Calculated properties

Ag₃PS₄ (I4̄2m) by GW (G0W0 from PBEsol) -> computed smallest valence-to-conduction band gap at the same k-point 2.148 eV; vs observed: Ag3PS4 (Pmn21): band gap 2.43 eV (powder, diffuse reflectance)